{"formula": "chalcopyrite MgSiAs2", "sg": "No. 122", "case": "+1.5% isotropic strain within the (001) plane", "xc": "PBEsol", "cell volume per atom [Å³ per atom]": 23}
{"formula": "Sb2Ti4O11", "sg": "C2/m", "xc": "MACE-MPA-0 (machine-learned potential)", "cell volume per atom [Å³ per atom]": 13}
{"formula": "Pt2 Sc1 Zn1", "sg": "No. 123", "xc": "PET-OMAD-S (machine-learned potential)", "cell volume per atom [Å³ per atom]": 16}
{"formula": "2H-GaCuO2", "sg": "No. 194", "xc": "PET-MAD-S 1.6 (machine-learned potential)", "cell volume per atom [Å³ per atom]": 11, "expt.": "GaCuO2 (R-3m): volume 11.32 Å³/atom (diffraction)"}
{"formula": "Al1 Co3 Hf2", "sg": "No. 166", "xc": "HSE06", "cell volume per atom [Å³ per atom]": 14}
{"formula": "Cu1 O1 Rb1", "sg": "No. 139", "xc": "PBEsol", "cell volume per atom [Å³ per atom]": 21, "expt.": "volume 22.04 Å³/atom (diffraction)"}
{"formula": "O2 Sr1 Zn1", "sg": "No. 166", "case": "-2% isotropic strain within the (10-10) plane", "xc": "SevenNet-0 (machine-learned potential)", "cell volume per atom [Å³ per atom]": 19, "expt.": "unstrained O2 Sr1 Zn1 (Pnma): volume 13.90 Å³/atom (diffraction)"}
{"formula": "Cd1 S1 Se2 Te1 Zn3", "sg": "No. 8", "xc": "Stillinger-Weber (force field)", "cell volume per atom [Å³ per atom]": 25}
{"formula": "Mg1 O4 Zn3", "sg": "No. 65", "case": "under uniaxial strain of -3.6% in the [100] direction", "xc": "rigid-ion Morse (force field)", "cell volume per atom [Å³ per atom]": 9}
{"formula": "Co5 Nb2 Ni1", "sg": "No. 65", "xc": "r²SCAN", "cell volume per atom [Å³ per atom]": 12}
{"formula": "Al4 Ta1", "sg": "No. 87", "xc": "SOGGA", "cell volume per atom [Å³ per atom]": 16}
{"formula": "LiAlS2", "sg": "R-3m", "xc": "PET-MAD-S 1.6 (machine-learned potential)", "cell volume per atom [Å³ per atom]": 19}
{"formula": "Au1 Cu4 In1", "sg": "No. 216", "xc": "r²SCAN", "cell volume per atom [Å³ per atom]": 14}
{"formula": "Al5 P1 Sb4", "sg": "No. 160", "xc": "PBEsol", "cell volume per atom [Å³ per atom]": 27}
{"formula": "AuIrS2", "sg": "R-3m", "case": "-2% uniaxial strain along [0001]", "xc": "PET-OMAD-S+D3(BJ) (machine-learned potential)", "cell volume per atom [Å³ per atom]": 18}
{"formula": "Nb2 O12 Sc5", "sg": "No. 12", "xc": "PBEsol", "cell volume per atom [Å³ per atom]": 11}
{"formula": "Ag2 S4 W1", "sg": "No. 121", "case": "under uniaxial strain of +2% in the [100] direction", "xc": "rVV10", "cell volume per atom [Å³ per atom]": 25}
{"formula": "hexagonal BN", "case": "+2.4% isotropic strain within the (0001) plane", "xc": "GFN1-xTB (tight binding)", "cell volume per atom [Å³ per atom]": 10, "expt.": "unstrained BN (P63/mmc): volume 9.04 Å³/atom (diffraction)"}
{"formula": "Cl6 Cs1 V1", "sg": "No. 12", "xc": "HSE06", "cell volume per atom [Å³ per atom]": 33}
{"formula": "As3 Cs2 K2 Mg4 Sb1", "sg": "No. 107", "case": "-0.75% isotropic strain within the (001) plane", "xc": "PET-OMAD-S (machine-learned potential)", "cell volume per atom [Å³ per atom]": 30}
{"formula": "Cd1 K2 S4 Sn1", "sg": "No. 121", "case": "+1.5% isotropic strain within the (110) plane", "xc": "LDA", "cell volume per atom [Å³ per atom]": 24}
{"formula": "Au1 C2 Ga1 Ti4", "sg": "No. 187", "xc": "AM05", "cell volume per atom [Å³ per atom]": 13}
{"formula": "Ba1 Cl2 I2 Sr1", "sg": "No. 160", "xc": "rev-vdW-DF2", "cell volume per atom [Å³ per atom]": 39}
{"formula": "4H-SnS2", "xc": "LDA", "cell volume per atom [Å³ per atom]": 22}
{"formula": "Al5 As4 Sb1", "sg": "No. 160", "xc": "PET-OMAD-S (machine-learned potential)", "cell volume per atom [Å³ per atom]": 24}
{"formula": "In5 N2 P1 Sb2", "sg": "No. 8", "xc": "r²SCAN", "cell volume per atom [Å³ per atom]": 24}
{"formula": "O3 Si1 Zn1", "sg": "No. 72", "xc": "MACE-MPA-0 (machine-learned potential)", "cell volume per atom [Å³ per atom]": 15, "expt.": "O3 Si1 Zn1 (C2/c): volume 11.05 Å³/atom (diffraction)"}
{"formula": "Cd8 Se1 Te7", "sg": "No. 115", "xc": "PBEsol+D3(BJ)", "cell volume per atom [Å³ per atom]": 32}
{"formula": "Ba1 Mg1 O2", "sg": "No. 129", "xc": "SevenNet-l3i5 (machine-learned potential)", "cell volume per atom [Å³ per atom]": 16}
{"formula": "Al1 Mo2 Rh1", "sg": "No. 139", "xc": "optPBE-vdW", "cell volume per atom [Å³ per atom]": 15}
{"formula": "Cu1 Hf4 Sc1", "sg": "No. 123", "xc": "PBEsol", "cell volume per atom [Å³ per atom]": 20}
{"formula": "Ge1 Li2 Pb1 S3 Se1", "sg": "No. 8", "xc": "MACE-MPA-0 (machine-learned potential)", "cell volume per atom [Å³ per atom]": 22}